Compound, Space group, System, experiment, Theory, Volume [Å³/atom]
LaEu₄O₅, I4/mmm, -, -, r2SCAN meta-GGA, 16.3
Ce₂O₃, P3̄m1, -, Ce2O3 (P321): volume 15.80 Å³/atom (diffraction), r2SCAN meta-GGA, 15.8
hexagonal alpha-Al₂S₃, -, without spin polarization, -, r2SCAN meta-GGA, 21.9
Ca₄Ta₂O₉, P3̄c1, -, -, r2SCAN meta-GGA, 13.4
Li4Ni3Ti3Sb2O16, Cm, -, -, r2SCAN+U, 10.4
PdSc4O8, Cmmm, -, -, r2SCAN+U+rVV10, 10.8
Sc₄Bi₃Se, Cmmm, -, -, r2SCAN+rVV10, 25.1
Bi2MoO6, Cmce, -, Bi2MoO6 (Pca21): volume 13.64 Å³/atom (diffraction), r2SCAN+rVV10, 13.2
Hf36RhSn18P17, P-3m1, -, -, r2SCAN meta-GGA, 20.6
SrMg₄Sn₂, P4₂/mnm, -, -, r2SCAN meta-GGA, 26.3
Sc₄CNS₂, P2/m, -, -, r2SCAN+rVV10, 14.6
defect chalcopyrite ZnGa2S4, I-4, -, -, HSE06+D3, 20.2
Dy₅Ru₂Te₂, Cmce, -, -, r2SCAN+rVV10, 25.5
Sr₃Ge₂N₂, P2₁/m, -, volume 22.34 Å³/atom (diffraction), r2SCAN meta-GGA, 22.3
K₂Bi₈Se₁₃, C2/m, -, -, r2SCAN+rVV10, 29.9
HfGeS₃, Pnma, -, -, r2SCAN+rVV10, 23.0
SrGa₂As₂, P2/m, -, -, r2SCAN+rVV10, 24.1
Ca₂LaFe₂GaO₈, Pm, -, -, HSE06 hybrid DFT, 12.2
Y3As2S, Immm, -, -, r2SCAN meta-GGA, 23.5
ZnNi2S4, Fd-3m, -, -, r2SCAN meta-GGA, 16.5
Sc₂InTe, P6₃/mmc, -, -, r2SCAN+rVV10, 25.2
HfTaFe₄, P3̄m1, -, -, r2SCAN meta-GGA, 14.0
Hf₅GaSn₃, P6₃/mcm, -, -, r2SCAN meta-GGA, 20.7
InVCl₃, P6₃cm, -, -, r2SCAN+rVV10, 24.1
NiPt₃O₆, Cmmm, -, -, r2SCAN+U+rVV10, 11.1
MoCr₇, R3̄m, -, -, DFT (PBEsol), 11.7
Ca₂NbO₄Cl, Pbcm, -, -, r2SCAN meta-GGA, 16.6
PbCu32Hg15O64, I-4, -, -, r2SCAN+U, 11.1
HfFeSi, Pnma, -, -, DFT (PBEsol), 14.1
Nb₃MoO₈, Cm, -, -, r2SCAN+U+rVV10, 13.8
NaAg₂CuTe₂, C2/m, -, -, r2SCAN meta-GGA, 24.9
kesterite-type Cu₂ZnGeTe₄, -, -, -, r2SCAN+rVV10, 26.8